| Compound | Space group | Case | Theory | Remark | Result | expt. |
|---|---|---|---|---|---|---|
| ordered Mg₀.₂₅Cd₀.₇₅S₀.₅Se₀.₅ | R3m, no. 160 | - | r2SCAN meta-GGA | - | formation energy -0.90 eV/atom | - |
| Cd₂PCl₂ | C2/m, no. 12 | - | WC | doubtful | hole mass (harmonic mean over directions) 0.945 m_e | - |
| ScTeSe | Cm, no. 8 | - | DFT (PBEsol) | - | density of states within about 0.2 eV of the Fermi level 0.353 states/eV per atom; shear modulus (Hill average) 30.57 GPa; Young's modulus (Hill average) 78.85 GPa; Poisson's ratio (Hill average) 0.290; longitudinal speed of sound in a polycrystal 4.152 km/s; transverse speed of sound in a polycrystal 2.259 km/s | - |
| Ga₃N₂Sb | Cm, no. 8 | - | DFT (PBEsol) | - | highest zone-centre vibration of the computed cell 742.9 cm⁻¹ | - |
| K₄NiP₂S₈ | P1̄, no. 2 | - | BEEF-vdW | - | volume 27.8 Å³/atom | - |
| Hg₇Cu | Fmmm, no. 69 | - | HSE06 hybrid DFT | - | calculated band gap 0.00 eV | - |
| RuCu₂Al₃ | P3̄m1, no. 164 | - | DFT (PBEsol) | - | elastic constant C33 293.5 GPa; elastic constant C44 49.04 GPa; Drude plasma energy (mean over directions) 5.102 eV; Drude plasma energy (in the basal plane) 5.281 eV; Drude plasma energy (along c) 4.725 eV; resistivity times mean free path, ρλ (mean over directions) 13.04 10⁻¹⁶ Ω m² | - |
| Ga₂B₂N₃As | Cm, no. 8 | - | r2SCAN meta-GGA | - | volume 10.6 Å³/atom | - |
| TiNbMoIr | F-43m | - | DFT (PBEsol) | - | bulk modulus 245 GPa | - |
| Li5Pt | P4/mmm | - | DFT (PBEsol) | without LO-TO splitting | highest zone-center phonon frequency 455 cm-1 | - |
| RuNiGaAl | Pmmm, no. 47 | - | HSE06 hybrid DFT | - | lowest optical phonon at the zone centre (negative if imaginary) 156.1 cm⁻¹ | - |
| gamma-Ni₂SiO₄ | - | +3% isotropic strain within the (111) plane | r2SCAN meta-GGA | without LO-TO splitting | highest zone-center phonon frequency 814 cm-1 | unstrained Ni2SiO4 (Fd-3m): highest zone-centre phonon = 848 cm⁻¹ (Raman) |
| Cs2KZrOBr5 | I4mm | - | SevenNet-l3i5 (machine-learned potential) | - | formation energy -1.91 eV/atom | - |
| SrScPt₂Zn | I4̄m2, no. 119 | - | r²SCAN+SOC | - | formation energy -0.94 eV/atom | - |
| Fr2YInI6 | Fm-3m | - | DFT (PBEsol) | - | formation energy -1.43 eV/atom | - |
| Mn5Ga | Cmmm | - | DFT (PBEsol) | - | volume 11.1 Å³/atom | - |
| ordered Ba₀.₅Sr₁.₅MgSb₂ | Cm, no. 8 | - | HSE06 hybrid DFT | - | calculated band gap 1.42 eV | - |
| L12 FePd₃ | - | external pressure of 5 GPa | r2SCAN meta-GGA | - | net magnetic moment 1.10 μB/atom | FePd3 (Cu3Au type, Pm-3m) at ambient pressure: saturation moment per atom = 1 μB (approximate value) |
| Sr2HfSnO6 | C2/m | - | AM05 | - | volume 13.6 Å³/atom | - |
| TlHSnF₆ | P1, no. 1 | - | SevenNet-0 (machine-learned potential) | without LO-TO splitting | highest zone-center phonon frequency 1516 cm-1 | - |
| Fe₃Ga₂Al | P4/mmm, no. 123 | - | BEEF-vdW | - | formation energy -0.13 eV/atom | - |
| NbPt | Amm2 | +1% uniaxial strain along [001] | r2SCAN meta-GGA | without LO-TO splitting | highest zone-center phonon frequency 208 cm-1 | - |
| MnFe | P6̄m2, no. 187 | - | PBEsol+DMFT | - | largest lasting moment of a d shell in the paramagnet 0.366 μB; largest instantaneous moment of a d shell 2.069 μB; mass enhancement of the quasiparticles 1.504 | - |
| Sr2H2BrI | P4mm | - | DFT-LDA | without LO-TO splitting | highest zone-center phonon frequency 922 cm-1 | - |
| BaNiO3 | Pm-3m | - | DFT (PBEsol) | - | calculated band gap 0.00 eV | - |
| SrLi2SiTe4 | I222 | - | DFT (PBEsol) | - | lowest optical phonon at the zone centre (negative if imaginary) 46.98 cm⁻¹ | - |
| Zr₄LiZn₃ | P4/mmm, no. 123 | - | r²SCAN+SOC | - | density of states within about 0.2 eV of the Fermi level 0.646 states/eV per atom | - |
| CaTlInBr₃Cl | Cm, no. 8 | - | PET-OMAD-S (machine-learned potential) | - | transverse speed of sound in a polycrystal 1.179 km/s; elastic Debye temperature 122.0 K | - |
| Ba₂IrCu | Amm2, no. 38 | - | r2SCAN meta-GGA | - | shear modulus (Hill average) 11.61 GPa; Young's modulus (Hill average) 31.26 GPa; Poisson's ratio (Hill average) 0.346; longitudinal speed of sound in a polycrystal 2.582 km/s; transverse speed of sound in a polycrystal 1.252 km/s; elastic Debye temperature 135.2 K | - |
| Ga₃N₂As | P3m1, no. 156 | +2% isotropic strain within the (101̄0) plane | AM05 | - | calculated band gap 0.00 eV | - |
| Zr₂PdNiZn₂In₂ | P4̄m2, no. 115 | - | MACE-MPA-0 (machine-learned potential) | - | lowest optical phonon at the zone centre (negative if imaginary) 11.12 cm⁻¹ | - |
| CO2 | Pna21 | - | r2SCAN meta-GGA | - | shear modulus (Hill average) 140.7 GPa; Young's modulus (Hill average) 320.8 GPa; Poisson's ratio (Hill average) 0.141; longitudinal speed of sound in a polycrystal 10.22 km/s; transverse speed of sound in a polycrystal 6.609 km/s | CO2 (Pa-3): Poisson's ratio = 0.26 (80 K), longitudinal speed of sound = 2.9 km/s (80 K, sound velocity measurement by Yamashita and Kato), transverse speed of sound = 1.65 km/s (80 K, sound velocity measurement by Yamashita and Kato); CO2 (solid, Pa-3): Young's modulus = 13.12 GPa (80 K) |